Simulation summary

formula; space group; system; method; remark; result; measured
Bi5SbS9; -; free-standing 2D crystal, both in-plane lattice constants changed by +1%; PBE; -; VBM depth below vacuum 6.2 eV; -
tetragonal BiOCl; P4/nmm, no. 129; -; LDA; -; mean atomic volume 18 Å³/atom; volume 18.49 Å³/atom (293 K, diffraction)
BaPbFeBiO6; F-43m, no. 216; ferromagnetic configuration; PBE; doubtful: it includes the strain energy of another functional's geometry; E_form -1.4 eV atom⁻¹; -
CoNiSi4; P4/mmm; +1% biaxial strain in the (001) plane; PBE; -; mean atomic volume 13 Å³/atom; -
BiSbSeTe2; -; free-standing 2D crystal, both in-plane lattice constants changed by +4%; PET-MAD-S 1.6 (machine-learned potential); without LO-TO splitting; highest Γ-point phonon frequency 175 cm⁻¹; -
AuIn2Sn2; I4mm, no. 107; -; PBEsol; -; Debye temperature derived from elastic moduli 107.7 K; -
KAlO2; Fd-3m, no. 227; -; PBE; -; "crystal density 2.474 g/cm3; average nearest-neighbor distance 2.148 Å; lattice parameter along the a axis 8.075 Å; ⟨d⟩ from the K site to its 20 NNs 3.407 Å"; a = 7.8 Å (cubic, C9 type)
ordered TiCl1.5Br1.5; -; free-standing 2D crystal; PBE+rVV10L; doubtful; CBM depth below vacuum 5.0 eV; -
PtNiSi2; Pmn21, no. 31; uniaxial strain ε = -1.5% along [010]; CHGNet 0.3.0 (machine-learned potential); -; mean atomic volume 14 Å³/atom; -
MgAl3B8; Pmmm; +3.6% biaxial strain in the (001) plane, other dimensions held; PBE; -; calculated electronic band gap 0.0 eV; -
Ge2Sb2SeTe4; Cm, no. 8; +0.8% (001) biaxial strain; PBEsol; -; "d_max from Sb to its first coordination shell 3.141 Å; out-of-plane strain normal to (001) -0.335 %"; -
AlScO3; C2/m, no. 12; -; MACE-MPA-0 (machine-learned potential); -; lowest zone-centre optic mode frequency (negative when imaginary) 117.2 cm⁻¹; -
NaLiB2F8; Amm2, no. 38; +1% (010) biaxial strain; PBEsol; -; effective mass of electrons 0.67 m_0; -
HfZrTi2S8; P3m1; +1.5% biaxial strain in the (0001) plane; HSEsol; doubtful: the step to a band edge, which was taken from another method's bands, may not hold here; calculated minimum vertical band gap 0.915 eV; -
ordered Zr0.4Ti0.6; R-3m, no. 166; -; revPBE; -; electronic density of states near the Fermi level (within about 0.2 eV) 1.869 states/eV per atom; -
EuPd2Ge2; P4/nmm, no. 129; at 12 GPa; PBE; -; volume strain εV -9.540 %; -
MgSnSe2; P4mm, no. 99; -; rev-vdW-DF2; -; E_form -0.6 eV atom⁻¹; -
Mn3FeF8; P2/m, no. 10; -; PBEsol; -; maximum spin magnetic moment on a single atom 4.106 μ_B; -
Ti4CN3; Pm-3m, no. 221; at 5 GPa; BLYP; -; electronic density of states near the Fermi level (within about 0.2 eV) 0.405 states/eV per atom; -
Mo3Sb2; R-3m, no. 166; -; PBEsol; -; electronic density of states near the Fermi level (within about 0.2 eV) 0.734 states/eV per atom; -
Pd4Ni3; R-3m, no. 166; treated as non-magnetic; PBE; doubtful; electronic density of states near the Fermi level (within about 0.4 eV) 1.879 states/eV per atom; -
alpha-quartz SiO2; P3221, no. 154; +2% (0001) biaxial strain; LDA; -; orientationally averaged electronic relative permittivity εr,∞ 2.410; unstrained SiO2 (α-quartz, P3121): electronic permittivity 2.4
BaSrZrTiO6; Pmm2, no. 25; +4.5% (001) biaxial strain; PBEsol; -; "strain energy Es 48.36 meV per atom; half-trace of the in-plane stress tensor (compression negative) 11.79 GPa"; -
alpha-Ta2C; P-3m1, no. 164; -2% (0001) biaxial strain; LAK; -; "electronic density of states near the Fermi level (within about 0.2 eV) 0.205 states/eV per atom; mean carrier speed at the Fermi energy 5.272 10⁵ m/s"; -